Computed values

We ran HISS on tetragonal ZnRh2Pd (I-4m2) and found that its volume per atom is 13.7 Å³ per atom. When tetragonal In2MgS4 (I-4) is calculated with PBEsol, the average ε∞ is 5.565, the zero-frequency electronic refractive index (directional average) is 2.359 and the birefringence (ne − no) is 0.051. We ran PET-MAD-S 1.6 (machine-learned potential) on WTaN2 (P3m1) and found that its volume per atom is 12.4 Å³ per atom. We ran HSE06 on tetragonal Ru3WMo4 (I4/mmm) (remark: doubtful: it includes the strain energy of another functional's geometry) and found that its formation energy from the elements is 0.29 eV atom⁻¹. When monoclinic BiScO3 (Cc) (-1.5% (001) biaxial strain) is calculated with r²SCAN (remark: without LO-TO splitting), the highest optical phonon frequency at Γ is 672 1/cm. When monoclinic Zn4Au4Y2CaSr (C2/m) (+2.4% (001) biaxial strain) is calculated with PBEsol (remark: without LO-TO splitting), the highest optical phonon frequency at Γ is 183 1/cm. We ran r²SCAN on orthorhombic TlKS3 (Cmc21) (under +2.25% shear between [001] and [010]) and found that its E_strain is 0.362 meV/atom and its shear stress is 0.192 GPa. When tetragonal KCsS (P42/mmc) is calculated with GAM, the formation energy from the elements is -0.85 eV atom⁻¹. When rhombohedral Bi2SrO4 (R-3m) ([11-20] axis strained uniaxially by +3%) is calculated with GW (G₀W₀@HSE06), the theoretical lowest direct band-gap energy E_dir is 3.955 eV. When ZrHf2O (Cmmm) is calculated with LDA, the theoretical VBM–CBM gap is 0.00 eV. When MgLa2 (Cmcm) (+1% biaxial strain in the (001) plane) is calculated with AM05, the N(E) within ~0.2 eV of EF is 1.190 states/eV per atom. When orthorhombic Bi2PbK2 (Ibam) is calculated with rev-vdW-DF2, the volume per atom is 44.4 Å³ per atom. When Fe3Se4 (Fd-3m) (at 5 GPa) is calculated with SOGGA11 (remark: doubtful), the N(E) within ~0.4 eV of EF is 1.073 states/eV per atom, the spin polarization P close to the Fermi level is -32.28 % and the maximum local spin moment is 1.593 Bohr magnetons. Experimentally, Fe3Se4 (monoclinic, pseudo NiAs type, C2/m) at ambient pressure has an ordered moment of 2.27 μB (powder, for Fe, 4.2 K, Fe(2) site, 4(i), neutron diffraction). We ran rVV10 on monoclinic YCl (C2/m) and found that its N(E) within ~0.4 eV of EF is 1.114 states/eV per atom. We ran HISS on trigonal Ga2InN2As (P3m1) (+3.6% biaxial strain parallel to (10-10), zero out-of-plane strain) and found that its theoretical VBM–CBM gap is 0.00 eV. We ran r²SCAN on tetragonal AgKSe (P4/nmm) (under +1.8% shear between [001] and [110]) (remark: without LO-TO splitting) and found that its highest optical phonon frequency at Γ is 146 1/cm. When Cu3PS4 (P-43m) is calculated with LDA, the volume per atom is 16.4 Å³ per atom. Experiment gives Cu3PS4 (Pmn21) a volume of 17.52 Å³/atom (diffraction). When C54 TiSi2 (Fddd) is calculated with PBEsol, the N(E) within ~0.4 eV of EF is 0.365 states/eV per atom. We ran MACE-MPA-0 (machine-learned potential) on Ba4Y3LuO10 (Cm) and found that its volume per atom is 19.0 Å³ per atom. When rhombohedral IrSrGe2 (R-3m) is calculated with r²SCAN, the formation energy from the elements is -0.59 eV atom⁻¹. We ran PBEsol on tetragonal In2Ru4Lu3Y3 (I4/mmm) and found that its K0 is 98 GPa. We ran r²SCAN on orthorhombic CoGe (Pnma) (-3% (010) biaxial strain) and found that its unit cell dimension a is 5.193 Å, its unit-cell edge length b is 3.343 Å, its lattice parameter c is 5.911 Å, its mass density is 8.514 g/cc, its average nearest-neighbor distance ⟨dNN⟩ is 2.319 Å and its smallest first-neighbour distance of cobalt is 2.319 Å. As measured, unstrained CoGe (Ni3Sn4 type, C2/m) has a density of 8.24 g/cm³ (pycnometric). We ran r²SCAN+D3(BJ) on orthorhombic Mg2SrSe3 (Immm) and found that its volume per atom is 23.6 Å³ per atom. We ran DD-r²SCANH on β-Ti4Bi2O11 and found that its theoretical VBM–CBM gap is 3.88 eV. As measured, Ti4Bi2O11 (monoclinic, C2/c) has an optical gap of 3.24 eV (powder, UV-Vis diffuse reflectance). When Bi2SO6 (C2/c) is calculated with AK13, the average ε∞ is 4.544 and the zero-frequency electronic refractive index (directional average) is 2.132. We ran HSE06+D3(BJ) on Se (C2/m) (remark: without LO-TO splitting) and found that its highest optical phonon frequency at Γ is 406 1/cm. As measured, Se (trigonal, P3121) has a highest zone-centre phonon of 233 cm⁻¹ (vibrational spectroscopy). When TeSe2 (C2/m) (-4.5% biaxial strain in the (100) plane, other dimensions held) is calculated with r²SCAN+D3(BJ), the E_strain is 40.75 meV/atom and the average in-plane stress (tensile positive) is -4.711 GPa. We ran HSE06 on Rb2IBrF2 (Cmcm) and found that its mass density is 3.887 g/cc, its average nearest-neighbor distance ⟨dNN⟩ is 2.607 Å, its unit cell dimension a is 5.844 Å, its unit-cell edge length b is 20.72 Å, its lattice parameter c is 5.866 Å and its average nearest-neighbor distance around Br (CN = 2) is 2.681 Å. When orthorhombic CuBa2O3 (Immm) (+0.75% (001) biaxial strain) is calculated with HSE06, the volume per atom is 17.1 Å³ per atom. When rhombohedral Al4AsSb3 (R3m) is calculated with TPSS, the reciprocal of the direction-averaged inverse hole effective mass is 0.211 m0. We ran BEEF-vdW on orthorhombic MoNbN (Pmn21) and found that its N(E) within ~0.2 eV of EF is 0.705 states/eV per atom. When rhombohedral HfSH2 (R3m) (at the lattice parameters of HfSeH2) is calculated with HISS, the theoretical lowest direct band-gap energy E_dir is 1.765 eV.